compound; symmetry; system; theory; remark; magnetic moment [μB/atom]; experiment
Sc₅Pb₃; P6₃/mcm; -; BEEF-vdW; -; 0.00; -
WAl₄; Cm; -; HSE06; -; 0.03; -
Cr3B4; Immm; -; vdW-DF-cx; -; 0.00; -
CeMoO₄Cl; Pc; -; MS2; -; 0.14; -
lacunar spinel GaV₄Se₈; F4̄3m; -; PBE+D3; -; 0.38; GaV4Se8 (rhombohedral lacunar spinel, R3m): saturation moment per atom = 0.06462 μB (single crystal, in a saturating field, SQUID magnetometry)
KOs₂O₆; Fd3̄m; -; revPBE; -; 0.00; -
BaSm2CuO5; Pnma; -; r²SCAN+rVV10; "in its own antiferromagnetic order; 4f moments left out"; 0.00; -
FeGe(OH)6; P1; -; PBE; -; 0.29; -
Li3NiCoMnO6; C2; -; BEEF-vdW; in its own antiferromagnetic order; 0.00; -
lead hexaferrite (PbFe₁₂O₁₉); -; -; PBE+U; -; 0.62; saturation moment per atom = 0.581 μB (M-type hexagonal ferrite (magnetoplumbite), 0 K)
BaMnF4; Cmc21; -; PBE+U; in its own antiferromagnetic order; 0.00; -
YIG (Y₃Fe₅O₁₂); -; -; rVV10; -; 0.25; saturation moment per atom = 0.248 μB (garnet, 0 K)
Ni₂HfGa; Fm3̄m; -; B3LYP; -; 0.06; -
La₃S₄; I4̄3d; -; rVV10; -; 0.00; -
C40 VSi₂; -; -; r²SCAN+rVV10; -; 0.06; -
delafossite CuCrO₂; -; -; vdW-DF3-opt2; in its own antiferromagnetic order; 0.00; -
body-centered cubic Ta; -; -; optB86b-vdW; -; 0.00; -
rocksalt SmTe; -; 4f states included as valence states; r²SCAN+U; in its own antiferromagnetic order; 0.00; -
YbAs; Fm-3m; -; HSE06+D3; -; 0.34; -
wolframite-type MnMoO₄; -; -; PBE0; in its own antiferromagnetic order; 0.00; -
EuBiW₂O₉; Pnma; -; HSEsol; -; 0.46; -
CeOs₄P₁₂; Im3̄; -; vdW-DF2; -; 0.00; -
VCo₃; P6₃/mmc; -; PBEsol; -; 0.00; -
hcp Tb; P6₃/mmc; -; vdW-DF-cx; 4f moments left out; 0.00; saturation moment per atom = 9.25 μB